We ran DFT-PBEsol on CrFe<sub>3</sub>Ge<sub>8</sub> (C222, no. 21) (remark: doubtful: it includes the strain energy of another functional's geometry) and found that its ΔE<sub>f</sub> is -0.1 eV per atom.
When TaRhCo2 (P4/mmm) is calculated with DFT-PBEsol, the ΔE<sub>f</sub> is -0.4 eV per atom.
When Zr<sub>3</sub>VB<sub>4</sub> (Pm, no. 6) is calculated with DFT-PBEsol (remark: doubtful: it includes the strain energy of another functional's geometry), the ΔE<sub>f</sub> is -0.7 eV per atom.
When half-Heusler MgAuSn (F-43m, no. 216) is calculated with DFT-PBE, the ΔE<sub>f</sub> is -0.5 eV per atom.
We ran DFT-PBE on TbNi4As12 (Im-3, #204) and found that its ΔE<sub>f</sub> is -0.3 eV per atom.
We ran PET-MAD-S 1.6 (machine-learned potential) on RuCuAl (F-43m, no. 216) and found that its ΔE<sub>f</sub> is 0.2 eV per atom.
When cubic perovskite PbHfO<sub>3</sub> is calculated with DFT-PBE, the ΔE<sub>f</sub> is -2.6 eV per atom.
When Ru2Ni (C2/m) is calculated with MACE-MPA-0 (machine-learned potential), the ΔE<sub>f</sub> is 0.1 eV per atom.
We ran DFT-PBEsol on MnCdC<sub>2</sub>O<sub>6</sub> (R-3, no. 148) and found that its ΔE<sub>f</sub> is -1.4 eV per atom.
When W2NbGeSi5 (Cm) is calculated with DFT-PBE, the ΔE<sub>f</sub> is -0.3 eV per atom.
When Co<sub>2</sub>PtAl<sub>4</sub> (Cm, no. 8) is calculated with DFT-PBEsol, the ΔE<sub>f</sub> is -0.5 eV per atom.
When W3Ta (P2/m) is calculated with DFT-PBE, the ΔE<sub>f</sub> is -0.1 eV per atom.
We ran TPSS on Mg<sub>5</sub>Cd<sub>3</sub>S<sub>8</sub> (P-4, no. 81) (remark: doubtful: it includes the strain energy of another functional's geometry) and found that its ΔE<sub>f</sub> is -1.2 eV per atom.
When BaTi<sub>2</sub>HfO<sub>6</sub> (P4/mmm, no. 123) is calculated with DFT-PBEsol, the ΔE<sub>f</sub> is -2.8 eV per atom.
We ran PET-OMat-S+D3(BJ) (machine-learned potential) on Cd<sub>4</sub>SnS<sub>6</sub> (Cc, no. 9) and found that its ΔE<sub>f</sub> is -0.6 eV per atom.
When LuPtBi (P-43m, no. 215) is calculated with optB86b-vdW (remark: doubtful: it includes the strain energy of another functional's geometry), the ΔE<sub>f</sub> is -0.8 eV per atom.
We ran DFT-PBE on PtZnSi2 (P-3m1) and found that its ΔE<sub>f</sub> is -0.2 eV per atom.
When α-cristobalite SiO<sub>2</sub> is calculated with DFT-PBE, the ΔE<sub>f</sub> is -2.8 eV per atom. Experimentally, it has a formation enthalpy of -908.3 kJ/mol (298 K).
We ran DFT-PBE on CaPbHf<sub>2</sub>O<sub>6</sub> (P4/mmm, no. 123) (remark: doubtful: it includes the strain energy of another functional's geometry) and found that its ΔE<sub>f</sub> is -2.9 eV per atom.
We ran DFT-r2SCAN on ScIn<sub>2</sub>AlO<sub>6</sub> (R3, no. 146) (remark: doubtful: it includes the strain energy of another functional's geometry) and found that its ΔE<sub>f</sub> is -2.7 eV per atom.
When Li<sub>2</sub>MgSi<sub>2</sub>O<sub>6</sub> (R-3, no. 148) is calculated with MACE-MPA-0 (machine-learned potential), the ΔE<sub>f</sub> is -2.5 eV per atom.
When GaBP<sub>2</sub> (R3m, no. 160) is calculated with PBEsol+D3(BJ), the ΔE<sub>f</sub> is -0.1 eV per atom.
When PbGe<sub>3</sub> (C2/m, no. 12) is calculated with DFT-PBEsol, the ΔE<sub>f</sub> is 0.2 eV per atom.
When SnPbSSe (R3m, no. 160) is calculated with DFT-PBEsol, the ΔE<sub>f</sub> is -0.5 eV per atom.
We ran DFT-PBE on Co<sub>3</sub>Ag<sub>3</sub>Sb<sub>2</sub> (P4mm, no. 99) (remark: doubtful: it includes the strain energy of another functional's geometry) and found that its ΔE<sub>f</sub> is 0.2 eV per atom.
We ran PET-MAD-S 1.6 (machine-learned potential) on LaGa<sub>2</sub> (P6/mmm, no. 191) and found that its ΔE<sub>f</sub> is -0.8 eV per atom. As measured, it has a formation enthalpy of -207.6 kJ/mol (298 K, direct synthesis calorimetry).
When MnNbP2 (P-3m1) is calculated with PW91 (remark: doubtful: it includes the strain energy of another functional's geometry), the ΔE<sub>f</sub> is -0.7 eV per atom.
When HfC (P6<sub>3</sub>mc, no. 186) is calculated with DFT-PBEsol, the ΔE<sub>f</sub> is -0.3 eV per atom. In experiments on HfC (fcc metal sublattice, Fm-3m), the formation enthalpy is -208 kJ/mol (298 K).
When CuTa (Pm-3m, no. 221) is calculated with revPBE, the ΔE<sub>f</sub> is 0.2 eV per atom.
We ran DFT-PBE on PtCoNiSi6 (Imm2, #44) and found that its ΔE<sub>f</sub> is -0.4 eV per atom.
When SrCaRu<sub>2</sub>O<sub>6</sub> (Imm2, no. 44) is calculated with DFT-PBEsol, the ΔE<sub>f</sub> is -1.9 eV per atom.
When SnCd<sub>4</sub>S<sub>4</sub>Se (I-4m2, no. 119) is calculated with DFT-PBE (remark: doubtful: it includes the strain energy of another functional's geometry), the ΔE<sub>f</sub> is -0.5 eV per atom.